Computed values

B3LYP run on CaMg2P2O8 in R-3 finished: calculated band gap = 7.74 eV
evGW0@r2SCAN run on SICl in P1 finished: calculated band gap = 3.25 eV
rSCAN run on BeAg2Br4 in I-42m finished: calculated band gap = 2.89 eV
r2SCAN meta-GGA run on W3CuAl2 in P2/m, on the lattice of Ti3CuAl2 finished: calculated band gap = 0.00 eV
PBEsol+DMFT run on Ta3NbC2N2 in Pmm2 finished: calculated band gap = 0.00 eV
HSE06 hybrid DFT run on DyY2Si6 (dysprosium yttrium silicide) in R-3m finished: calculated band gap = 0.00 eV
HSE12s run on YLuV2Se8 (yttrium lutetium vanadium selenide) in I-4 finished: calculated band gap = 0.96 eV
mTASK run on In2Al2PAs3 in Cm, on the lattice of Ga2Al2PAs3 finished: calculated band gap = 2.01 eV
HSE06 hybrid DFT run on Sc3InN4 in Pm-3m, -1% uniaxial strain along [111] finished: calculated band gap = 1.41 eV
r2SCAN meta-GGA run on BeZnSeTe in Pmm2, +0.5% uniaxial strain along [001] finished: calculated band gap = 1.91 eV
HSE12 run on W2GaC (tungsten gallium carbide) in P6_3/mmc finished: calculated band gap = 0.00 eV
r2SCAN0 run on ordered HgS0.25Se0.5Te0.25 in Pmm2, lattice fixed to that of Cd4SSe2Te finished: calculated band gap = 0.69 eV
HSE06 hybrid DFT run on NaZnSb (sodium zinc antimonide) in F-43m finished: calculated band gap = 0.81 eV
HSE06 hybrid DFT run on CaFe2Si2 (calcium iron silicide) in Fmmm finished: calculated band gap = 0.00 eV
r2SCAN meta-GGA run on theta-Al2O3, biaxially strained by -1% in the (001) plane finished: calculated band gap = 5.67 eV [measured: unstrained Al2O3 (θ, C2/m): band gap = 7.4 eV]
TM run on Nb2InC (niobium indium carbide) in R-3m finished: calculated band gap = 0.00 eV [measured: Nb2InC (P63/mmc): band gap = 0 eV (a metal, no gap)]
HSE06 hybrid DFT run on ordered Cs2AgP0.5As0.5 in Amm2 finished: calculated band gap = 1.63 eV
HSE06 hybrid DFT run on half-Heusler TiPtGe in F-43m finished: calculated band gap = 1.66 eV
B3LYP+SOC run on Ga8TeSe7 in P3m1, -1.5% uniaxial strain along [11-20] finished: calculated band gap = 1.40 eV
HSE06 hybrid DFT run on chalcopyrite CuBSe2 in I-42d, -4.5% uniaxial strain along [001], other dimensions held finished: calculated band gap = 2.07 eV
MS0 run on SrAuCuSi2 (strontium gold copper silicide) in I-4m2, -0.8% [001] uniaxial strain finished: calculated band gap = 0.00 eV
DD-r2SCANH run on ferroelectric LiNbO3 finished: calculated band gap = 5.84 eV [measured: optical gap = 3.78 eV]
HSE06 hybrid DFT run on NbPdAl intermetallic in P6_3/mmc finished: calculated band gap = 0.00 eV
HSE06 hybrid DFT run on C in Fd-3m, biaxially strained by +2.4% in the (110) plane finished: calculated band gap = 5.07 eV [measured: unstrained C (diamond, Fd-3m): band gap = 5.47 eV]